When VTa₃Nb₂C₃ [P3m1, trigonal] is calculated with HSE06 (remark: doubtful), the N(E) within ~0.2 eV of EF is 0.230 states/eV per atom.
When CdZn₃SeS₂Te [Cm, monoclinic] is calculated with r²SCANh, the excess enthalpy over a mechanical mixture of Cm CdZn₃S₃Te and Cm CdZn₃Se₃Te is 5.729 meV per atom.
We ran r²SCAN+D3(BJ) on Cd₃SnSeTe₃ [R3m, rhombohedral] and found that its directionally averaged hole effective mass (harmonic mean) is 0.475 m_e.
We ran HSE06 on ScAl₂N₃ [P3m1, trigonal] (at 12 GPa) and found that its calculated lowest direct band-gap energy E_dir is 4.313 eV.
We ran optPBE-vdW on hexagonal WC [P-6m2] and found that its atomic volume is 11 Å^3/atom. When it is measured, the volume is 10.38 Å³/atom (diffraction).
We ran HSEsol on YC₆ [R3̄m, rhombohedral] (keeping the CaC₆ lattice) and found that its N(E) within ~0.2 eV of EF is 0.187 states/eV per atom.
We ran r²SCAN+D3(BJ)-ATM on Ba2GaNbO6 [Fm-3m] (-1.5% biaxial strain in the (111) plane) and found that its lowest optical phonon frequency at Γ (imaginary shown as negative) is 131.5 cm^-1, its average electronic part of the relative permittivity is 4.704, its directionally averaged long-wavelength refractive index is 2.169 and its extraordinary minus ordinary refractive index is 0.012.
When CdScSbTe [R3m] is calculated with HSE06 (remark: doubtful), the directionally averaged hole effective mass (harmonic mean) is 1.196 m_e.
When Co₂SbAsS₂ [P2₁, monoclinic] (uniaxial [001] strain of +3%) is calculated with r²SCAN+rVV10, the energy difference ΔE with respect to the unstrained lattice is 12.07 meV per atom and the tension-positive uniaxial stress is 8.158 GPa.
When InGaSe₂ [R3m, rhombohedral] is calculated with r²SCAN+D3(BJ), the calculated lowest direct band-gap energy E_dir is 1.000 eV.
When LuGaAl₂S₆ [R3m, rhombohedral] is calculated with MACE-MPA-0+D3(BJ) (machine-learned potential) (remark: without LO-TO splitting), the ω_max(Γ) is 521 cm^-1.
When HfPtZnCu [I4̄m2, tetragonal] is calculated with HSE06, the N(E) within ~0.2 eV of EF is 0.333 states/eV per atom and the average Fermi velocity is 5.944 10⁵ m/s.